Zn4SeTe3 (Cm) | PBE | length of lattice vector a 7.423 Å | lattice parameter b 4.289 Å | lattice parameter c 14.19 Å | density ρ 5.400 g/cm^3 | ⟨dNN⟩ 2.595 Å | average distance between Te and its 4 nearest neighbours 2.648 Å
Ge4SnSiN8 (R3m) | r2SCAN (remark: doubtful: it includes the strain energy of another functional's geometry) | E_mix (ref. Ge2SiN4 and Ge2SnN4, both R3m) 51.93 meV/atom
SnBiSbSe4 (R3m) | rev-vdW-DF2 (remark: doubtful: the gap is so narrow that the bands may be crossed or inverted) | calculated VBM–CBM gap 0.11 eV
Co3Fe4Ni3Pd2 (P321, no. 150) | PET-OMat-S (machine-learned potential) | G_Hill 93.26 GPa | Young's modulus (Voigt–Reuss–Hill average) 237.4 GPa | maximum zone-centre vibrational frequency of the computational cell 292.0 1/cm | E_mix (ref. NiFe2Co and NiPd2Co, both P-6m2) -24.98 meV/atom
As2BaOTi2 (P4/mmm, no. 123), neutral interstitial Ti (Ti_{i}), 24-atom host supercell | PBE | DOS within ~0.4 eV of EF 0.685 states/eV per atom
calcite-type AlBO3, substitutional Si on the B site (Si_{B}), substitution level 1/8 | PBE | net spin magnetisation per cell 1 μB | maximum local spin moment 0.313 μB
HfO4Ti (P-42_1m, no. 113), (100) surface, thickness t = 7.1 Å | PBE | E_vac − E_VBM 7.56 eV
BeLiP (P4/nmm, no. 129), neutral interstitial Be (Be_{i}), 48-atom host supercell | r2SCANh | calculated maximum gap around the Fermi energy 1.642 eV | calculated E_gap (HOMO-LUMO) 0.300 eV
SnSiO4 (P21) | PBE | wavenumber of the lowest-lying optical phonon at the Brillouin zone centre (negative if imaginary) -38.13 1/cm | mean electronic dielectric constant ε∞ 2.583
monoclinic Li2O3Zr (C2/c, no. 15) | PBEsol | calculated VBM–CBM gap 3.77 eV; vs expt.: smallest direct gap 5.5 eV (powder, UV-vis diffuse reflectance)
AlAsGaN (P3m1, no. 156) | PBE (remark: doubtful: it includes the strain energy of another functional's geometry) | heat of formation -0.27 eV per atom
HfZrW2N4O4 (P1) | PBEsol | density ρ 9.686 g/cm^3 | ⟨dNN⟩ 1.979 Å | length of lattice vector a 5.016 Å | lattice parameter b 5.045 Å | lattice parameter c 5.199 Å | average distance between Hf and its 7 nearest neighbours 2.154 Å
In3AlGa2P3As3 (Cm) | PBEsol | compression modulus 67 GPa
SSc (R-3m, no. 166), biaxially strained by +3% in the (111) plane | AM05 | DOS within ~0.4 eV of EF 0.547 states/eV per atom
CuRh (P-6m2, no. 187) | PET-OMat-S (machine-learned potential) | cell volume per atom 13.2 Å3/atom
CdCl2 (R-3m, no. 166), ultrathin sheet, 2-layer | LDA | calculated VBM–CBM gap 3.86 eV; vs expt.: bulk CdCl2 (R-3m): band gap 6.4 eV (single crystal, near-normal-incidence reflectance)
CdMgSc2V2 (Cmmm, no. 65), (100) surface, thickness t = 7.6 Å | PET-OMat-S (machine-learned potential) | surface formation energy 1.12 J/m²
Ru (Fm-3m, no. 225), (111) surface, thickness t = 8.7 Å | revPBE (remark: doubtful: it includes the strain energy of another functional's geometry) | surface formation energy 2.27 J/m²
MgTe2Zn (P3m1, no. 156), (11-20) surface, thickness t = 11.0 Å | HSE06@PBE | conduction band minimum below the vacuum level 3.08 eV
ferroelectric orthorhombic HfO2 | PET-OMAD-S (machine-learned potential) | cell volume per atom 10.9 Å3/atom; vs expt.: HfO2 (P21/c): volume 11.53 Å³/atom (diffraction)
Hf6O (P-31c, no. 163) | r2SCAN | DOS within ~0.4 eV of EF 0.507 states/eV per atom
ZnCd5S2Se4 (R3) | PBEsol | heat of formation -0.60 eV per atom
AlAs3Ga2 (Cm, no. 8) | PBEsol | average distance between As and its 4 nearest neighbours 2.455 Å
MnPV (P4/nmm, no. 129), (100) surface, thickness t = 6.9 Å | PBE (remark: doubtful) | work function φ 4.28 eV